Crystal; Symmetry; Case; Method; Remark; Result; measured
triclinic ordered In₀.₁₂₅Ga₀.₆₂₅Al₀.₂₅Sb; P1, no. 1; -; HSE06 hybrid DFT; doubtful: the run may have ended in a false, metastable or unconverged electronic or spin state; "calculated widest DOS gap near the Fermi level E_F 0.574 eV; calculated HOMO-LUMO energy gap ΔE_HL 0.574 eV"; -
monoclinic GaAl₅As₄Sb₂; P2, no. 3; Mg(Al) center (site 1 of 3), 1 in 10; TASK; -; "calculated widest DOS gap near the Fermi level E_F 1.546 eV; calculated HOMO-LUMO energy gap ΔE_HL 0.000 eV"; -
orthorhombic Ga₂AlP₂As; Pmm2, no. 25; In(Al) center (next to 2 As and 2 P), 1 in 4; HISS; -; "calculated widest DOS gap near the Fermi level E_F 2.223 eV; calculated HOMO-LUMO energy gap ΔE_HL 2.223 eV"; -
monoclinic ordered Hg₀.₂₅Zn₀.₇₅Se₀.₇₅Te₀.₂₅; Pm, no. 6; -; TPSS; -; "calculated widest DOS gap near the Fermi level E_F 0.353 eV; calculated HOMO-LUMO energy gap ΔE_HL 0.353 eV"; -
monoclinic ZnCN₂; C2, no. 5; -; r2SCAN meta-GGA; -; "calculated widest DOS gap near the Fermi level E_F 3.880 eV; calculated HOMO-LUMO energy gap ΔE_HL 3.880 eV"; ZnCN2 (I-42d): band gap = 4.32 eV (indirect gap)
MgLa2GeO6; R-3; neutral La vacancy, 30-atom cell; HSE06 hybrid DFT; -; "calculated widest DOS gap near the Fermi level E_F 4.402 eV; calculated HOMO-LUMO energy gap ΔE_HL 0.368 eV; net spin magnetization integrated over the cell 3 μ_B; maximum local spin moment 0.634 μ_B"; -
monoclinic Mg₂Zn₄S₃Se₃; Cm, no. 8; S(Se)× center (next to 4 Zn), 48-atom cell; HSE06 hybrid DFT; -; "calculated widest DOS gap near the Fermi level E_F 2.904 eV; calculated HOMO-LUMO energy gap ΔE_HL 2.904 eV"; -
ScAlO3 perovskite; Pnma; Co substituting for Sc, 1 in 8; HSE06 hybrid DFT; doubtful; calculated widest DOS gap near the Fermi level E_F 2.780 eV; -
rhombohedral MgZrO₃; R3̄, no. 148; Al(Mg) center, 1 in 8; DD-RSH-CAM; -; "calculated widest DOS gap near the Fermi level E_F 5.078 eV; calculated HOMO-LUMO energy gap ΔE_HL 2.541 eV; net spin magnetization integrated over the cell 1 μ_B; maximum local spin moment 0.287 μ_B"; -
tetragonal AgAlTe2; I-42d, tetragonal; Bi-for-Al substitution, 1 in 8; HSE06 hybrid DFT; -; "calculated widest DOS gap near the Fermi level E_F 1.736 eV; calculated HOMO-LUMO energy gap ΔE_HL 1.736 eV"; undoped AgAlTe2 (chalcopyrite, I-42d): band gap = 2.27 eV (direct)
monoclinic ordered PbZr₀.₇₅Ti₀.₂₅O₃; Cm, no. 8; -; evGW@r2SCAN; -; "calculated widest DOS gap near the Fermi level E_F 4.111 eV; calculated HOMO-LUMO energy gap ΔE_HL 4.111 eV"; -
cubic Hg₃Se₂Cl₂; I2₁3, no. 199; As(Se) center, 1 in 8; r2SCAN meta-GGA; -; "calculated widest DOS gap near the Fermi level E_F 0.700 eV; calculated HOMO-LUMO energy gap ΔE_HL 0.651 eV"; undoped Hg3Se2Cl2 (I213): band gap = 3.2 eV
akimotoite (MgSiO₃); R3̄, no. 148; -; HISS; -; "calculated widest DOS gap near the Fermi level E_F 9.445 eV; calculated HOMO-LUMO energy gap ΔE_HL 9.445 eV"; MgSiO3 (enstatite, Pbca): band gap = 8.8 eV (300 K, normal-incidence specular reflectance)
LaPtI; -; two-dimensional crystal; r2SCAN+D3(BJ); -; "calculated widest DOS gap near the Fermi level E_F 1.416 eV; calculated HOMO-LUMO energy gap ΔE_HL 1.416 eV"; -
CdS; Cm; As substituting for S (site 4 of 6), 1 in 24; HSE06 hybrid DFT; -; "calculated widest DOS gap near the Fermi level E_F 0.905 eV; calculated HOMO-LUMO energy gap ΔE_HL 0.000 eV; net spin magnetization integrated over the cell 1 μ_B; maximum local spin moment 0.310 μ_B"; undoped CdS (phase not stated): band gap = 2.4 eV (direct, bulk)
rhombohedral CaAg₂C₂O₆; R3̄, no. 148; Pb(Ag) center, 1 in 8; HLE17; -; "calculated widest DOS gap near the Fermi level E_F 1.653 eV; calculated HOMO-LUMO energy gap ΔE_HL 0.633 eV"; -
TiMo₂S₅Se; -; I(S) center (site 1 of 5) in a sheet, 1 in 15; GGA-PBEsol; -; "calculated widest DOS gap near the Fermi level E_F 0.879 eV; calculated HOMO-LUMO energy gap ΔE_HL 0.000 eV"; -
trigonal Zn₆Se₅Te; P31m, no. 157; -; DFT-LDA; -; "calculated widest DOS gap near the Fermi level E_F 0.966 eV; calculated HOMO-LUMO energy gap ΔE_HL 0.966 eV"; -
monoclinic In₂Ga₃AlAs₆; P2, no. 3; -; r2SCAN meta-GGA; -; "calculated widest DOS gap near the Fermi level E_F 0.724 eV; calculated HOMO-LUMO energy gap ΔE_HL 0.724 eV"; -
orthorhombic ordered ZnS₀.₇₅Te₀.₂₅; Amm2, no. 38; Znᵢ× center, 32-atom cell; r2SCAN meta-GGA; -; "calculated widest DOS gap near the Fermi level E_F 0.936 eV; calculated HOMO-LUMO energy gap ΔE_HL 0.936 eV"; -
tetragonal Ca₄Bi₂O; I4/mmm, no. 139; S(O) center, 1 in 5; HSE06 hybrid DFT; -; "calculated widest DOS gap near the Fermi level E_F 1.482 eV; calculated HOMO-LUMO energy gap ΔE_HL 1.482 eV"; -
orthorhombic TiGeO₄; Pmc2₁, no. 26; -; r2SCAN meta-GGA; -; "calculated widest DOS gap near the Fermi level E_F 3.168 eV; calculated HOMO-LUMO energy gap ΔE_HL 3.168 eV"; -
monoclinic InVO₄; C2/m, no. 12; Pb(In) center (site 1 of 2), 1 in 4; RS-DDH; -; "calculated widest DOS gap near the Fermi level E_F 1.898 eV; calculated HOMO-LUMO energy gap ΔE_HL 1.813 eV; net spin magnetization integrated over the cell 1 μ_B; maximum local spin moment 0.332 μ_B"; -
trigonal In₅GaP₅As; P3m1, no. 156; -; r2SCAN meta-GGA; -; "calculated widest DOS gap near the Fermi level E_F 0.528 eV; calculated HOMO-LUMO energy gap ΔE_HL 0.528 eV"; -
monoclinic Li₈TeSe₃O₁₆; P2, no. 3; -; GW (G0W0@r2SCAN); -; "calculated widest DOS gap near the Fermi level E_F 5.239 eV; calculated HOMO-LUMO energy gap ΔE_HL 5.239 eV"; -
Ba2ZnO3; C2/c; -; HSE06 hybrid DFT; -; "calculated widest DOS gap near the Fermi level E_F 4.441 eV; calculated HOMO-LUMO energy gap ΔE_HL 4.441 eV"; -
tetragonal ordered In₀.₄Al₀.₆P₀.₂As₀.₈; I4̄m2, no. 119; Sb(As) center (site 1 of 2), 1 in 12; HSE06 hybrid DFT; -; "calculated widest DOS gap near the Fermi level E_F 1.620 eV; calculated HOMO-LUMO energy gap ΔE_HL 1.620 eV"; -
monoclinic ordered Ga₀.₇₅Al₀.₂₅P₀.₅Sb₀.₅; Pm, no. 6; -; HSE06 hybrid DFT; -; "calculated widest DOS gap near the Fermi level E_F 0.565 eV; calculated HOMO-LUMO energy gap ΔE_HL 0.565 eV"; -
triclinic In₄Ga₂P₃Sb₃; P1, no. 1; Al(In) center (site 2 of 2), 1 in 8; B1WC; -; "calculated widest DOS gap near the Fermi level E_F 0.933 eV; calculated HOMO-LUMO energy gap ΔE_HL 0.933 eV"; -
triclinic W₂CrTeO₁₂; P1, no. 1; -; HSE06 hybrid DFT; -; "calculated widest DOS gap near the Fermi level E_F 3.129 eV; calculated HOMO-LUMO energy gap ΔE_HL 3.129 eV"; -
rhombohedral BeCd₂Zn₅Te₈; R3m, no. 160; V(Te)× center (site 6 of 8), 48-atom cell; r2SCAN+rVV10; -; "calculated widest DOS gap near the Fermi level E_F 1.021 eV; calculated HOMO-LUMO energy gap ΔE_HL 1.021 eV"; -
monoclinic CsSiTe₃; Cc, no. 9; I(Te) center (site 2 of 6), 1 in 24; r2SCAN meta-GGA; doubtful; calculated widest DOS gap near the Fermi level E_F 0.700 eV; -